crystal & symmetry & system & theory & remark & result & observed \\
\hline
rubidium tellurate (Rb2TeO4) & #139 & neutral Rb vacancy defect, 35-atom supercell, elemental reference states & HSE06 hybrid DFT & doubtful: it includes the strain energy of another functional's geometry & defect formation energy 4.96 eV & - \\
ordered CdSe0.5Te0.5 & #6 & neutral Cd vacancy defect (site 4 of 6), 24-atom supercell, elemental reference states & HSE06 hybrid DFT & doubtful: it includes the strain energy of another functional's geometry & defect formation energy 3.89 eV & - \\
SrMgH4 & Cmc21 & Sc substituting for Sr, 1 in 8 & DFT (PBEsol) & - & net spin magnetization integrated over the cell 1 μ_B; largest atomic spin magnetic moment 0.247 μ_B & - \\
Ni2GaGe2 & Pmmn & (100) surface, 4.0 Å film & r2SCAN meta-GGA & - & workfunction 4.67 eV & - \\
Ir2MgTi2 & #127 & - & r²SCAN+SOC & - & density of states within about 0.2 eV of the Fermi energy 0.611 states/eV per atom & - \\
Cd3HgS4 & P-43m & Al substituting for Hg, 1 in 4 & HSE06 hybrid DFT & doubtful: it includes the strain energy of another functional's geometry & ΔE_sub -1.14 eV & - \\
BaCu3InS4 & Ama2 & - & DFT (PBEsol) & - & calculated maximum bandgap in the neighbourhood of the Fermi energy 0.811 eV; calculated ε(lowest unoccupied) − ε(highest occupied) 0.811 eV & band gap 2.02 eV (UV-vis diffuse reflectance) \\
AgHfInPd & #216 & Zn-for-In substitution, on 1 of 8 sublattice sites & DFT (PBEsol) & - & density of states within about 0.4 eV of the Fermi energy 0.422 states/eV per atom & - \\
AuC2K(110) surface & #123 & 14.9 Å thick layer & BEEF-vdW & - & surface energy per unit area 0.20 J/m2 & - \\
Au6BaSi8 & #148 & Ge-for-Si substitution (6-fold site), on 1 of 16 sublattice sites & DFT (PBEsol) & - & ΔE_sub 0.21 eV & - \\
Al2Au2Zr & - & (100)-oriented film, with a thickness of about 8 Å & r2SCAN meta-GGA & - & density of states within about 0.2 eV of the Fermi energy 0.509 states/eV per atom & - \\
As2Cs2HgK2 & #166 & neutral Hg-on-As antisite defect, supercell of 28 atoms & DD-r²SCANH & - & net spin magnetization integrated over the cell 1 μ_B; largest atomic spin magnetic moment 0.065 μ_B & - \\
AlInMgO4 & #8 & Cd-for-Al substitution (4-fold site), on 1 of 4 sublattice sites & DFT (PBEsol) & - & ΔE_sub 5.46 eV & - \\
CeCs2I6(111) surface & #225 & 20.3 Å thick layer & r2SCAN meta-GGA & - & ionization potential (IP) 6.01 eV & - \\
zincblende magnesium telluride & - & Ga-for-Mg substitution, on 1 of 16 sublattice sites & r2SCAN meta-GGA & - & unit cell dimension a 6.471 Å; average distance from the impurity site to the 4 nearest atoms 2.831 Å; per-atom volume change ΔV/V0 0.284 % & - \\
NbPd6Pt2(100) surface & #12 & 11.1 Å thick layer & DFT (PBEsol) & - & density of states within about 0.2 eV of the Fermi energy 0.921 states/eV per atom & - \\